At the AM05+U level, monoclinic Na2RbGd3S6 (C2/m) shows a largest local spin magnetic moment μ_spin of 6.880 Bohr magnetons.

According to PBEsol, tetragonal MoNbN (P4/nmm) (-2% biaxial strain in the (001) plane) (remark: without LO-TO splitting) has a top zone-centre optical mode of 573 cm^-1.

Measurements on MoO3 (orthorhombic alpha-MoO3, Pnma) find a smallest direct gap of 3.2 eV (nanostructure, diffuse reflectance spectroscopy). According to HISS, MoO3-II (P21/m) (+3% biaxial strain in the (001) plane) has a calculated E_g^dir of 5.211 eV.

At the PBEsol level, orthorhombic GeTiO4 (C2221) shows a ΔH_f of -2.33 eV atom⁻¹.

According to SG4, orthorhombic ordered Cd0.25Mg0.75Te (Pmm2) has a V/N of 33.5 Å³/atom.

At the r2SCAN level, cubic PdZr6Sb (Pm-3) shows an electron-phonon coupling parameter of 0.292 and a conduction-electron mean free path at 300 K of 4.488 nm.

At the LDA level, tetragonal ordered Sn0.125Si0.875 (I-42m) (-3% biaxial strain in the (001) plane, other dimensions held) shows a calculated E_g^dir of 0.750 eV.

According to PBEsol, trigonal Al2Pd4Mg3 (P-3m1) (remark: without LO-TO splitting) has a top zone-centre optical mode of 320 cm^-1.

According to DD-r2SCANH, Ag3CuCl4 (I-42m) has a calculated electronic band gap of 3.12 eV.

At the HSE06 level, cubic ordered Mg0.75Zn0.25Te (P-43m) shows a V/N of 32.6 Å³/atom.

At the rVV10 level, MoP (P-6m2) (+1.6% uniaxial strain along [1-100]) shows a softest optical mode frequency at q = 0 (negative if unstable) of 375.0 cm^-1.

At the BEEF-vdW level, Ag2CuAuGa8 (I4/mmm) shows a V/N of 20.2 Å³/atom.

According to LDA, monoclinic Mg2S3O (P21) has a calculated electronic band gap of 1.55 eV.

Measurements on MgWO4 (wolframite, P2/c) find a highest zone-centre phonon of 916.8 cm⁻¹ (298 K, highest Raman-active mode, Ag; infrared modes not listed, Raman spectroscopy). According to PBEsol, MgWO4 (Cmcm) (remark: without LO-TO splitting) has a top zone-centre optical mode of 977 cm^-1.

According to WC, tetragonal Ta2SrO6 (P4/mmm) (remark: doubtful: it includes the strain energy of another functional's geometry) has a ΔH_f of -3.05 eV atom⁻¹.

At the HSE06 level, orthorhombic Al4CO4 (Cmc21) (+0.75% uniaxial strain along [001]) shows a softest optical mode frequency at q = 0 (negative if unstable) of 159.0 cm^-1.